{"formula": "CeBi2O4S", "sg": "P4/mmm, no. 123", "xc": "r2SCAN+U", "net magnetization [μB/atom]": 0.0}
{"formula": "(211) Pt3Si surface", "sg": "I4/mcm, no. 140", "xc": "DFT (r2SCAN)", "surface energy [J/m^2]": 1.6}
{"formula": "SnSiS4", "sg": "C2/m", "case": "(001) surface", "xc": "r2SCAN+rVV10", "E_vac − E_VBM [eV]": 6.6}
{"formula": "defect complex formed by inserting 1 Mg and 1 O into monoclinic HfO2 (+2 charge state, configuration 459513)", "xc": "PBEsol", "total energy change from the initial state [eV]": 0.48}
{"formula": "tetragonal YOCl", "sg": "P4/nmm", "measured": "formation enthalpy = -1005 kJ/mol (powder, 298 K, solution calorimetry in 4 N HCl)", "xc": "DFT (r2SCAN)", "enthalpy of formation [eV per atom]": -3.4}
{"formula": "Li2PbZrF8", "sg": "I-4, no. 82", "xc": "DFT (r2SCAN)", "density ρ [g/cm^3]": 5.14, "ΔE vs. competing phases [meV/atom]": 12, "energy of cohesion [eV per atom]": 4.94}
{"formula": "Tm5Pd2Bi", "sg": "I4/mcm", "case": "interstitial H", "xc": "DFT (r2SCAN)", "remark": "4f moments left out", "binding energy of a single interstitial H atom [eV]": 1.10, "excess volume of the cell with one added H atom over the pristine cell [Å3]": 2.4, "ΔM_tot of the cell on adding one H atom [Bohr magnetons]": 0.00}
{"formula": "Si: the Si(001) surface with 2 F added, structure 4a92a6", "xc": "DFT (r2SCAN)", "total energy change from the initial state [eV]": -0.40}
{"formula": "LiPb2F5", "sg": "Cmc21, no. 36", "case": "O dopant on a F site", "xc": "the study of a defect in HSE06 (on r2SCAN+rVV10's structures)", "donor level below the CBM (HSE06) [eV]": 4.07, "acceptor transition level of the defect above the valence band maximum (HSE06) [eV]": 1.71, "deepest defect level from the nearest band edge (HSE06) [eV]": 1.71}
{"formula": "La2BiO4Cl", "sg": "P4/mmm, no. 123", "xc": "DFT (r2SCAN)", "V/N [Å3/atom]": 19}
{"formula": "HfCu2Si2", "sg": "I4/mmm", "case": "(103) surface", "xc": "DFT (r2SCAN)", "remark": "on (103), nearest to Hf and Si", "NH3 dissociation barrier starting from the gas-phase molecule at the r2SCAN level [eV]": 0.05, "activation barrier Ea for NH3(ads) dissociation calculated with the r2SCAN functional [eV]": 1.26, "r2SCAN transition-state energy for NH3 dissociation [eV]": 0.05, "final-state energy for NH3 dissociation onto adjacent sites (r2SCAN) [eV]": -0.64}
{"formula": "Pb3Mg4TiO12", "sg": "Pbca, no. 61", "xc": "r2SCAN+rVV10", "density ρ [g/cm^3]": 6.68, "ΔE vs. competing phases [meV/atom]": 52, "energy of cohesion [eV per atom]": 4.94}
{"formula": "Sn in Ag at 220 °C and −0.8 GPa", "xc": "DFT (PBEsol)", "remark": "positive pressure is hydrostatic tension", "vacancy–solute binding energy [eV]": 0.185, "exchange barrier Eex [eV]": 0.502, "ΔV_rel(solute) [Å3]": 4.71}
{"formula": "RbBaInTe3", "sg": "Cmcm", "case": "(010) surface", "xc": "r2SCAN+rVV10", "E_vac − E_VBM [eV]": 3.8}
{"formula": "Li6Mg6Ge4Se13", "sg": "I-43m", "xc": "r2SCAN+rVV10", "density ρ [g/cm^3]": 3.51, "energy of cohesion [eV per atom]": 3.54}
{"formula": "ScGa5(BO3)6", "sg": "P-3, no. 147", "xc": "DFT (r2SCAN)", "V/N [Å3/atom]": 9}
{"formula": "(100) Tl3SbTeS2 surface", "sg": "P212121, no. 19", "xc": "DD-RSH-CAM, as a correction to r2SCAN+rVV10", "ionisation energy (DD-RSH-CAM) [eV]": 4.59, "E_vac − E_CBM (DD-RSH-CAM) [eV]": 3.25}
{"formula": "SmNiGe", "sg": "P4/nmm, no. 129", "xc": "DFT (PBEsol)", "enthalpy of formation [eV per atom]": -0.8}
{"formula": "LaGeSbO6", "sg": "P312, no. 149", "case": "H interstitial defect", "xc": "r2SCAN, against HSE06's band edges", "depth of the hydrogen interstitial donor level below the conduction band edge [eV]": 1.28, "ionisation energy of the defect's deepest level with respect to the closer band edge [eV]": 1.28}
{"formula": "HgIBr", "sg": "Pmmn, no. 59", "xc": "rev-vdW-DF2", "density ρ [g/cm^3]": 6.12, "ΔE vs. competing phases [meV/atom]": 17}
{"formula": "Cs2CuNbTe4", "sg": "C2, no. 5", "xc": "r2SCAN+rVV10", "calculated bandgap [eV]": 1.1}
{"formula": "(100) PaIr3 surface", "sg": "Pm-3m, no. 221", "xc": "DFT (PBE)", "surface energy [J/m^2]": 2.5}
{"formula": "beta-ZrNBr", "measured": "ZrNBr (Pmmn): volume = 21.37 Å³/atom (diffraction)", "xc": "r2SCAN+rVV10", "V/N [Å3/atom]": 19}
{"formula": "(11-21) LaRhIn surface", "sg": "P-62m, no. 189", "xc": "PET-MAD", "non-dissociative N2 adsorption energy for structures optimised and evaluated with a machine-learning interatomic potential [eV]": -0.54}
{"formula": "InAlO3", "sg": "P63/mmc, no. 194", "xc": "DFT (r2SCAN)", "net magnetization [μB/atom]": 0.0}
{"formula": "Pb2InI5", "sg": "I4/mcm, no. 140", "xc": "r2SCAN+rVV10", "V/N [Å3/atom]": 37}
{"formula": "NpPd2Ge2", "sg": "I4/mmm", "xc": "DFT (r2SCAN)", "calculated bandgap [eV]": 0.0}
{"formula": "W2AlB2", "sg": "P4/mbm", "xc": "DFT (r2SCAN)", "density ρ [g/cm^3]": 12.77, "ΔE vs. competing phases [meV/atom]": 2, "energy of cohesion [eV per atom]": 6.72, "electronic DOS g(EF) [per eV per atom]": 0.35}
{"formula": "K2Cu9S6", "sg": "P422, no. 89", "xc": "DFT (r2SCAN)", "net magnetization [μB/atom]": 0.0}
{"formula": "LaThPbSb", "sg": "Pmm2, no. 25", "xc": "DFT (r2SCAN)", "net magnetization [μB/atom]": 0.0}
{"formula": "CaCd4Cl10", "sg": "R-3m", "xc": "G0W0 from r2SCAN (with r2SCAN's spin-orbit coupling added)", "calculated G0W0+SOC direct band gap [eV]": 6.03, "lowest direct bandgap relative to the fundamental bandgap (one-shot GW with spin-orbit interaction) [eV]": 0.09}
{"formula": "Au3Cd", "sg": "I4/mmm, no. 139", "xc": "DFT (PBE)", "enthalpy of formation [eV per atom]": -0.1}